With r2SCAN meta-GGA, we obtain for YScN$_2$ [R$\bar{3}$m] a crystallographic density D$_x$ of 5.150 g/cm3, an average distance from each atom to its closest neighbor of 2.343 Å, a lattice parameter a of 3.330 Å, a lattice constant c of 32.61 Å and an average of the 6 shortest interatomic distances from the Y site of 2.400 Å.

Calculations on Cu3Au-type InPt$_3$ with DFT (PBE) yield a crystallographic density D$_x$ of 17.53 g/cm3, an average distance from each atom to its closest neighbor of 2.862 Å, a lattice parameter a of 4.048 Å and an average of the 12 shortest interatomic distances from the In site of 2.862 Å. In experiments on InPt3 (Pm-3m), the density is 18.33 g/cm³ (yixunite) and a = 3.992 Å (L1_2).

Calculations on GaTaCGe [R3m] with DFT (PBE) yield a crystallographic density D$_x$ of 8.029 g/cm3, an average distance from each atom to its closest neighbor of 2.162 Å, a lattice parameter a of 3.363 Å, a lattice constant c of 21.25 Å and an average of the 3 shortest interatomic distances from the Ta site of 2.091 Å.

With PBE+D3(BJ), we obtain for Nb$_2$TiSnS$_8$ [P3m1] a crystallographic density D$_x$ of 4.348 g/cm3, an average distance from each atom to its closest neighbor of 2.480 Å, a lattice parameter a of 3.429 Å, a lattice constant c of 22.84 Å and an average of the 6 shortest interatomic distances from the Ti site of 2.425 Å.

With DFT (PBEsol), we obtain for MnCoFe$_2$ [P4/mmm] (remark: doubtful) a crystallographic density D$_x$ of 9.068 g/cm3, an average distance from each atom to its closest neighbor of 2.435 Å, a lattice parameter a of 2.435 Å, a lattice constant c of 6.969 Å and an average of the 12 shortest interatomic distances from the Mn site of 2.443 Å.

With rev-vdW-DF2, we obtain for boron phosphide [P$\bar{6}$m2] a crystallographic density D$_x$ of 2.171 g/cm3, an average distance from each atom to its closest neighbor of 1.853 Å, a lattice parameter a of 3.210 Å, a lattice constant c of 7.164 Å and a shortest interatomic distance involving B of 1.853 Å. As measured, BP (sphalerite, F-43m) has a density of 2.89 g/cm³ (300 K, pycnometry).

With DFT (PBE), we obtain for SnPbBa$_2$O$_6$ [P4/mmm] a crystallographic density D$_x$ of 7.396 g/cm3, an average distance from each atom to its closest neighbor of 2.285 Å, a lattice parameter a of 4.274 Å, a lattice constant c of 8.562 Å and an average of the 6 shortest interatomic distances from the Pb site of 2.165 Å.

Calculations on IrNiCo$_{10}$ [P3m1] with DFT (PBE) yield a crystallographic density D$_x$ of 10.25 g/cm3, an average distance from each atom to its closest neighbor of 2.466 Å, a lattice parameter a of 2.547 Å, a lattice constant c of 24.23 Å and an average of the 12 shortest interatomic distances from the Ir site of 2.590 Å.

Calculations on ZnNa$_2$GeO$_4$ [Pmm2] with DFT (PBEsol) yield a crystallographic density D$_x$ of 4.892 g/cm3, an average distance from each atom to its closest neighbor of 2.031 Å, a lattice parameter a of 2.913 Å, a cell length b of 4.293 Å, a lattice constant c of 6.732 Å and an average of the 6 shortest interatomic distances from the Zn site of 2.126 Å.

With DFT-LDA, we obtain for GaSbP$_2$ [P3m1] a crystallographic density D$_x$ of 4.530 g/cm3, an average distance from each atom to its closest neighbor of 2.430 Å, a lattice parameter a of 3.778 Å, a lattice constant c of 15.03 Å and an average of the 4 shortest interatomic distances from the Sb site of 2.687 Å.

Calculations on ordered Mg$_{0.5}$Zn$_{0.5}$MoO$_4$ [P2] with DFT (PBE) yield a crystallographic density D$_x$ of 5.024 g/cm3, an average distance from each atom to its closest neighbor of 1.869 Å, a lattice parameter a of 4.737 Å, a cell length b of 5.797 Å, a lattice constant c of 4.929 Å and a β angle of the conventional unit cell of 90.12 degrees.

With DFT (PBEsol), we obtain for InNaI$_2$O$_6$ [Pc] (remark: doubtful: the cell's symmetry or starting geometry may have kept it from a lower structure) a crystallographic density D$_x$ of 3.768 g/cm3, an average distance from each atom to its closest neighbor of 1.922 Å, a lattice parameter a of 5.951 Å, a cell length b of 11.25 Å, a lattice constant c of 8.748 Å and a β angle of the conventional unit cell of 132.8 degrees.

With rev-vdW-DF2, we obtain for ZrSnS4 [C2/m] a crystallographic density D$_x$ of 4.082 g/cm3, an average distance from each atom to its closest neighbor of 2.568 Å, a lattice parameter a of 13.20 Å, a cell length b of 3.660 Å, a lattice constant c of 6.438 Å and a β angle of the conventional unit cell of 117.8 degrees.

With DFT (PBEsol), we obtain for InYN$_2$ [P4/mmm] a crystallographic density D$_x$ of 7.093 g/cm3, an average distance from each atom to its closest neighbor of 2.385 Å, a lattice parameter a of 3.372 Å, a lattice constant c of 4.770 Å and an average of the 6 shortest interatomic distances from the Y site of 2.385 Å.

With DFT (PBEsol), we obtain for Mg2HgZnO4 [P4mm] a crystallographic density D$_x$ of 6.983 g/cm3, an average distance from each atom to its closest neighbor of 2.057 Å, a lattice parameter a of 2.984 Å, a lattice constant c of 10.11 Å and an average of the 6 shortest interatomic distances from the Hg site of 2.420 Å.

Calculations on hydrophilite (calcium chloride) with DFT (PBEsol) yield a crystallographic density D$_x$ of 2.221 g/cm3, an average distance from each atom to its closest neighbor of 2.716 Å, a lattice parameter a of 6.296 Å, a cell length b of 6.382 Å, a lattice constant c of 4.130 Å and an average of the 3 shortest interatomic distances from the Cl site of 2.718 Å. Experiment gives it a density of 2.15 g/cm³ (given as specific gravity) and a = 6.261, b = 6.429, c = 4.167 Å (298 K, X-ray powder diffraction, on the paper's own axes).

Calculations on Na2VCS [P-6m2] with DFT (PBEsol) yield a crystallographic density D$_x$ of 2.449 g/cm3, an average distance from each atom to its closest neighbor of 2.371 Å, a lattice parameter a of 3.359 Å, a lattice constant c of 9.783 Å and an average of the 4 shortest interatomic distances from the Na site of 2.762 Å.

With DFT (PBEsol), we obtain for Sn$_2$CGe [R3m] a crystallographic density D$_x$ of 6.134 g/cm3, an average distance from each atom to its closest neighbor of 2.339 Å, a lattice parameter a of 3.918 Å, a lattice constant c of 39.36 Å and a mean first-shell distance at the Sn site of 2.386 Å.

Calculations on In2GaNAs2 [P3m1] with DFT (PBEsol) yield a crystallographic density D$_x$ of 5.871 g/cm3, an average distance from each atom to its closest neighbor of 2.319 Å, a lattice parameter a of 3.925 Å, a lattice constant c of 9.819 Å and an average of the 4 shortest interatomic distances from the N site of 2.287 Å.

With DFT (PBEsol), we obtain for NiFe$_3$P [Pm$\bar{3}$m] a crystallographic density D$_x$ of 6.323 g/cm3, an average distance from each atom to its closest neighbor of 2.205 Å, a lattice parameter a of 4.073 Å and an average of the 6 shortest interatomic distances from the P site of 2.036 Å.

With DFT (PBEsol), we obtain for cuprite (cuprous oxide) (uniaxial strain ∥ [110]: +4.5%) a crystallographic density D$_x$ of 6.210 g/cm3, an average distance from each atom to its closest neighbor of 1.841 Å, a shortest Cu–neighbor distance in the first coordination shell of 1.840 Å, a longest center-to-vertex distance in the Cu coordination polyhedron of 1.844 Å and a mean transverse strain ε$_{trans}$ of -2.282 %. In the lab, unstrained Cu2O (cuprite, Pn-3m) shows a density of 6.14 g/cm³ (from specific gravity).

With DFT (PBE), we obtain for TiPbLiH$_6$ [F$\bar{4}$3m] ((001) in-plane biaxial strain of +1%) a crystallographic density D$_x$ of 4.203 g/cm3, an average distance from each atom to its closest neighbor of 1.933 Å, a shortest Li–neighbor distance in the first coordination shell of 1.882 Å, a longest center-to-vertex distance in the Li coordination polyhedron of 1.934 Å and a strain along the (001) plane normal of -0.649 %.

Calculations on V$_2$Hf$_3$N$_5$ [Immm] with DFT (PBEsol) yield a crystallographic density D$_x$ of 11.44 g/cm3, an average distance from each atom to its closest neighbor of 2.127 Å, a lattice parameter a of 3.088 Å, a cell length b of 4.373 Å, a lattice constant c of 15.21 Å and an average of the 6 shortest interatomic distances from the V site of 2.133 Å.

Calculations on ordered Ga$_{0.5}$Al$_{1.5}$O$_3$ [R32] with DFT (PBEsol) yield a crystallographic density D$_x$ of 4.622 g/cm3, an average distance from each atom to its closest neighbor of 1.880 Å, a lattice parameter a of 4.835 Å and a lattice constant c of 26.27 Å.

With DFT (PBE), we obtain for CoPtSi [F$\bar{4}$3m] a crystallographic density D$_x$ of 11.13 g/cm3, an average distance from each atom to its closest neighbor of 2.391 Å, a lattice parameter a of 5.522 Å and an average of the 4 shortest interatomic distances from the Co site of 2.391 Å.

Calculations on ZnCa$_2$O$_2$Cl$_2$ [I4/mmm] with DFT (PBEsol) yield a crystallographic density D$_x$ of 3.672 g/cm3, an average distance from each atom to its closest neighbor of 2.313 Å, a lattice parameter a of 3.947 Å, a lattice constant c of 14.42 Å and an average of the 4 shortest interatomic distances from the Zn site of 1.974 Å.

Calculations on HgZn2PSb [P4mm] with PBE+D3(BJ) yield a crystallographic density D$_x$ of 6.964 g/cm3, an average distance from each atom to its closest neighbor of 2.611 Å and a lattice parameter a of 3.825 Å.

Calculations on HfPtTe4 [P2/m] with PBE+D3(BJ) yield a crystallographic density D$_x$ of 9.126 g/cm3, an average distance from each atom to its closest neighbor of 2.769 Å, a lattice parameter a of 6.045 Å, a cell length b of 3.988 Å, a lattice constant c of 6.673 Å and a β angle of the conventional unit cell of 91.02 degrees.

With DFT (PBEsol), we obtain for GaSc$_3$N [Pm$\bar{3}$m] a crystallographic density D$_x$ of 4.441 g/cm3, an average distance from each atom to its closest neighbor of 2.350 Å, a lattice parameter a of 4.340 Å and an average of the 12 shortest interatomic distances from the Ga site of 3.069 Å.

With r2SCAN meta-GGA, we obtain for ordered HgSe$_{0.5}$Te$_{0.5}$ [R3m] a crystallographic density D$_x$ of 7.762 g/cm3, an average distance from each atom to its closest neighbor of 2.719 Å, a lattice parameter a of 4.516 Å, a lattice constant c of 22.09 Å and an average of the 4 shortest interatomic distances from the Hg site of 2.765 Å.

With DFT (PBEsol), we obtain for HgLiC$_{12}$ [P6/mmm] a crystallographic density D$_x$ of 3.478 g/cm3, an average distance from each atom to its closest neighbor of 1.656 Å and a lattice parameter a of 4.285 Å.

With DFT (PBEsol), we obtain for TaNbC2 [Pmm2] a crystallographic density D$_x$ of 10.90 g/cm3, an average distance from each atom to its closest neighbor of 2.253 Å, a lattice parameter a of 2.857 Å, a cell length b of 3.027 Å, a lattice constant c of 5.244 Å and an average of the 6 shortest interatomic distances from the C site of 2.258 Å.